Simulation summary

SiC (Amm2), +2% biaxial strain in the (001) plane | PET-OMAD-S (machine-learned potential) | average volume per atom: 11.1 A^3/atom [experimental value: unstrained SiC (R3m): volume = 10.35 Å³/atom (diffraction)]
Ge3Si2C (P3m1), +1% biaxial strain in the (11-20) plane | PET-OMat-S (machine-learned potential) | average volume per atom: 18.9 A^3/atom
ordered AlTe0.25Se0.5S0.25 (P3m1) | MACE-MPA-0+D3(BJ) (machine-learned potential) | average volume per atom: 25.2 A^3/atom
ordered PdCo3Ge0.5Si3.5 (Pm) | DFT-r2SCAN | average volume per atom: 12.4 A^3/atom
ordered In0.25Ga0.25Al0.5P (Cm), -1.5% biaxial strain in the (001) plane | GFN1-xTB (tight binding) | average volume per atom: 22.3 A^3/atom
Ti3SiO8 (P2/m), -1.2% biaxial strain in the (001) plane | DFT-PBEsol | average volume per atom: 9.6 A^3/atom
ordered ZrW0.5Mo0.5S4 (Pm), +2% biaxial strain in the (001) plane | GFN1-xTB (tight binding) (remark: doubtful: it relaxed to a cell whose proportions differ from the given one's by over 8%) | average volume per atom: 19.7 A^3/atom
ordered Hg0.5Zn0.5Te (P3m1) | DFT-PBEsol | average volume per atom: 32.0 A^3/atom
Lu6AuCd (Pm-3), at 4 GPa | DFT-PBE | average volume per atom: 24.2 A^3/atom
LaPd2 (P6/mmm) | DFT-PBE | average volume per atom: 22.8 A^3/atom
cubic BP | PET-OMat-S (machine-learned potential) | average volume per atom: 11.7 A^3/atom [experimental value: volume = 11.68 Å³/atom (diffraction)]
ordered Mg0.5Cd0.5O (R-3m) | PET-OMat-S (machine-learned potential) | average volume per atom: 11.6 A^3/atom
Ti7Cu3Al4 (P4mm), -1% biaxial strain in the (001) plane | DFT-PBE | average volume per atom: 15.3 A^3/atom
SnSiGe (Cm), +0.8% biaxial strain in the (100) plane | DFT-PBE | average volume per atom: 26.6 A^3/atom
LiPbTiH6 (F-43m), +2% biaxial strain in the (001) plane | DFT-PBE | average volume per atom: 11.9 A^3/atom
In2GaP3 (Cm), Cm order | DFT (LDA) | average volume per atom: 23.0 A^3/atom
La2GaScO6 (P4/mmm), at 10 GPa | DFT (LDA) | average volume per atom: 11.4 A^3/atom
Ga4NPAs2 (C2) | PET-OMAD-S+D3(BJ) (machine-learned potential) | average volume per atom: 18.1 A^3/atom
Ba2ScTe3F (I4mm), at 3 GPa | SevenNet-l3i5 (machine-learned potential) | average volume per atom: 32.9 A^3/atom
15R-ZnS, -2.4% uniaxial strain along [11-20] | DFT-PBE | average volume per atom: 20.5 A^3/atom [experimental value: unstrained ZnS (15-layer polytype, R3m): volume = 19.85 Å³/atom (diffraction)]
Mo2CoS4 (C2/m), +1% biaxial strain in the (001) plane | DFT-PBEsol | average volume per atom: 14.7 A^3/atom [experimental value: unstrained Mo2CoS4 (C2/m): volume = 15.82 Å³/atom (diffraction)]
Al2SeS (P3m1), P3m1 order with 33% unlike pairs | PET-MAD-S 1.6+D3(BJ) (machine-learned potential) | average volume per atom: 23.3 A^3/atom
C15 LaAl2 | DFT-PBEsol | average volume per atom: 21.8 A^3/atom
Li2TaNbO6 (C2) | WC | average volume per atom: 11.9 A^3/atom
GaY3N4 (P3m1) | DFT-PBE | average volume per atom: 16.6 A^3/atom
LuScSi2O7 (C2) | DFT-PBE | average volume per atom: 12.3 A^3/atom
ZnSn5O6 (P4mm) | rev-vdW-DF2 | average volume per atom: 17.8 A^3/atom
SnPtS4 (P3m1), +0.8% biaxial strain in the (0001) plane | PBE+D3(BJ) | average volume per atom: 20.7 A^3/atom
Ru3CoAl6 (P3m1), +1% uniaxial strain along [1-100] | SevenNet-l3i5 (machine-learned potential) | average volume per atom: 15.2 A^3/atom
β-H2CdO2, -1% biaxial strain in the (0001) plane | DFT (LDA) | average volume per atom: 9.2 A^3/atom [experimental value: unstrained H2CdO2 (Cm): volume = 9.85 Å³/atom (diffraction)]
ordered Cd0.5Zn2.5P2 (P-42m) | PET-OMat-S (machine-learned potential) | average volume per atom: 19.7 A^3/atom
rock-salt HfN, at 4 GPa | DFT-PBEsol | average volume per atom: 11.2 A^3/atom [experimental value: HfN (Fm-3m) at ambient pressure: volume = 11.53 Å³/atom (diffraction)]